Simulation summary

GGA-PBEsol run on Sn2Au3Ni3 [R-3m], ε_biax = -1.5% in the (11-20) plane finished: lattice parameter c = 23.26 Å, mass per unit volume = 13.29 g/cc, mean NN distance = 2.571 Å, minimum first-shell distance around Sn = 2.489 Å, longest Sn bond length in the first coordination shell = 2.883 Å, (11-20) out-of-plane strain = 2.130 %
DFT-LDA run on GaInSe2 [I4/mcm], +2.4% [100] uniaxial strain finished: lattice parameter c = 6.186 Å, mass per unit volume = 5.974 g/cc, mean NN distance = 2.588 Å, minimum first-shell distance around In = 3.093 Å, longest In bond length in the first coordination shell = 3.332 Å; vs experimental value: unstrained GaInSe2 (I4/mcm): a = 8.051, c = 6.317 Å (X-ray diffraction)
GGA-PBEsol run on KLiSe [P4/nmm], -0.8% uniaxial strain along [100] finished: lattice parameter c = 7.211 Å, mass per unit volume = 2.919 g/cc, mean NN distance = 2.842 Å, minimum first-shell distance around Li = 2.613 Å, longest Li bond length in the first coordination shell = 2.630 Å, mean transverse strain ε_trans = 0.192 %; vs experimental value: unstrained KLiSe (P4/nmm): a = 4.517, c = 7.241 Å (diffraction)
GGA-PBE run on lithium gallium telluride [R-3m] (remark: doubtful) finished: lattice parameter c = 21.25 Å
r²SCAN run on Sr2NiMoO6 [I4/m], +2% uniaxial strain along [100] finished: lattice parameter c = 7.867 Å, mass per unit volume = 5.767 g/cc, mean NN distance = 2.070 Å, minimum first-shell distance around Sr = 2.626 Å, longest Sr bond length in the first coordination shell = 2.961 Å; vs experimental value: unstrained Sr2NiMoO6 (I4/m): a = 5.549, c = 7.896 Å (diffraction)
GGA-PBEsol run on 4H-germanium [P6_3/mmc], ε_biax = -3% in the (10-10) plane finished: lattice parameter c = 12.77 Å, mass per unit volume = 5.483 g/cc, mean NN distance = 2.415 Å, minimum first-shell distance around Ge = 2.408 Å, longest Ge bond length in the first coordination shell = 2.448 Å, (10-10) out-of-plane strain = 1.679 %; vs experimental value: unstrained Ge (4-layer polytype, P63/mmc): a = 3.99, c = 13.107 Å (powder X-ray diffraction refinement); unstrained Ge (Fd-3m): density 5.33 g/cm³ (300 K, intrinsic)
GGA-PBEsol run on NiPtK4 [R-3m], +1% [1-100] uniaxial strain finished: lattice parameter c = 26.23 Å, mass per unit volume = 3.149 g/cc, mean NN distance = 3.231 Å, minimum first-shell distance around Ni = 3.292 Å, longest Ni bond length in the first coordination shell = 3.357 Å, mean transverse strain ε_trans = -0.340 %
GGA-PBEsol run on Ni4CoSi10 [I4/mmm], -2% [100] uniaxial strain finished: lattice parameter c = 27.19 Å, mass per unit volume = 4.972 g/cc, mean NN distance = 2.304 Å, minimum first-shell distance around Si = 2.290 Å, longest Si bond length in the first coordination shell = 2.760 Å, mean transverse strain ε_trans = 0.747 %
GGA-PBE run on NbZrN2 [P4/mmm], +0.75% [100] uniaxial strain finished: lattice parameter c = 4.511 Å, mass per unit volume = 7.674 g/cc, mean NN distance = 2.256 Å, minimum first-shell distance around Nb = 2.256 Å, longest Nb bond length in the first coordination shell = 2.256 Å, mean transverse strain ε_trans = -0.228 %
rev-vdW-DF2 run on gallium arsenide [P6_3/mmc], 1.5 GPa (remark: doubtful) finished: lattice parameter c = 6.544 Å
GGA-PBEsol run on Fe9Co5Ni2 [P4/mmm], -3.6% uniaxial strain along [100] finished: lattice parameter c = 5.741 Å, mass per unit volume = 8.685 g/cc, mean NN distance = 2.420 Å, minimum first-shell distance around Fe = 2.416 Å, longest Fe bond length in the first coordination shell = 2.430 Å, mean transverse strain ε_trans = 1.452 %
GGA-PBE run on Fe2NiNO [I4mm], -0.8% biaxial strain in the (100) plane finished: lattice parameter c = 13.00 Å, mass per unit volume = 6.562 g/cc, mean NN distance = 1.930 Å, minimum first-shell distance around Fe = 1.980 Å, longest Fe bond length in the first coordination shell = 2.094 Å, (100) out-of-plane strain = 0.735 %
GGA-PBEsol run on reidite (zirconium silicate), ε_biax = +2% in the (100) plane finished: lattice parameter c = 10.67 Å, mass per unit volume = 5.063 g/cc, mean NN distance = 1.745 Å, minimum first-shell distance around O = 1.664 Å, longest O bond length in the first coordination shell = 1.669 Å, (100) out-of-plane strain = -1.628 %; vs experimental value: ZrSiO4 (scheelite-type, I41/a): a = 4.73, c = 10.48 Å (high-pressure phase); unstrained ZrSiO4 (reidite, scheelite type, I41/a): density 5.16 g/cm³
r²SCAN run on 14H-silicon carbide [P3m1], ε_biax = +0.5% in the (10-10) plane finished: lattice parameter c = 35.41 Å, mass per unit volume = 3.197 g/cc, mean NN distance = 1.886 Å, minimum first-shell distance around C = 1.886 Å, longest C bond length in the first coordination shell = 1.901 Å, (10-10) out-of-plane strain = -0.150 %; vs experimental value: unstrained SiC (P3m1): a = 3.08, c = 35.277 Å (diffraction); unstrained SiC (phase not stated): density 3160 kg/m³ (293 K, high purity)
GGA-PBE run on MoPdGe [P-62m], +1.5% biaxial strain in the (10-10) plane finished: lattice parameter c = 3.992 Å, mass per unit volume = 9.711 g/cc, mean NN distance = 2.510 Å, minimum first-shell distance around Ge = 2.409 Å, longest Ge bond length in the first coordination shell = 2.683 Å, (10-10) out-of-plane strain = -1.576 %
GGA-PBE run on SnPbCs2Br6 [P4/mmm], +2.4% [100] uniaxial strain finished: lattice parameter c = 11.87 Å, mass per unit volume = 4.135 g/cc, mean NN distance = 3.213 Å, minimum first-shell distance around Sn = 2.928 Å, longest Sn bond length in the first coordination shell = 3.051 Å, mean transverse strain ε_trans = -0.321 %
GGA-PBEsol run on BaNi2P2O8 [R-3], +0.5% biaxial strain in the (10-10) plane finished: lattice parameter c = 23.35 Å, mass per unit volume = 4.808 g/cc, mean NN distance = 1.724 Å, minimum first-shell distance around O = 1.526 Å, longest O bond length in the first coordination shell = 1.568 Å, (10-10) out-of-plane strain = -0.306 %; vs experimental value: unstrained BaNi2P2O8 (R-3): a = 4.81, c = 23.22 Å (4.2 K)
GGA-PBE run on FeTlO3 [R-3c], ε_biax = -3% in the (10-10) plane finished: lattice parameter c = 12.87 Å, mass per unit volume = 9.341 g/cc, mean NN distance = 1.995 Å, minimum first-shell distance around O = 1.919 Å, longest O bond length in the first coordination shell = 2.002 Å, (10-10) out-of-plane strain = 2.615 %
PBE+D3(BJ) run on AlBAs2 [P3m1] (remark: doubtful) finished: lattice parameter c = 20.63 Å
GGA-PBE run on layered perovskite Sr2RuO4 [I4/mmm], +1% biaxial strain in the (100) plane finished: lattice parameter c = 13.01 Å, mass per unit volume = 5.763 g/cc, mean NN distance = 2.139 Å, minimum first-shell distance around O = 1.923 Å, longest O bond length in the first coordination shell = 2.106 Å, (100) out-of-plane strain = -0.869 %; vs experimental value: unstrained Sr2RuO4 (K2NiF4 type, I4/mmm): a = 3.869, c = 12.764 Å, density 5.911 g/cm³
GGA-PBE run on InScYN3 [I4mm], ε_biax = -1% in the (100) plane finished: lattice parameter c = 14.03 Å, mass per unit volume = 6.180 g/cc, mean NN distance = 2.268 Å, minimum first-shell distance around In = 2.263 Å, longest In bond length in the first coordination shell = 2.522 Å, (100) out-of-plane strain = 0.567 %
GGA-PBEsol run on Cu2ScPS2 [I4/mmm], -1% [100] uniaxial strain finished: lattice parameter c = 15.84 Å, mass per unit volume = 4.187 g/cc, mean NN distance = 2.387 Å, minimum first-shell distance around S = 2.287 Å, longest S bond length in the first coordination shell = 2.584 Å
PBE+D3(BJ) run on In2BiF [P4/nmm], -0.8% biaxial strain in the (001) plane (remark: doubtful) finished: lattice parameter c = 12.34 Å, (001) out-of-plane strain = 0.487 %
GGA-PBE run on Bi4Cr2CaSr [P4mm] (remark: not the ground state; doubtful) finished: lattice parameter c = 10.92 Å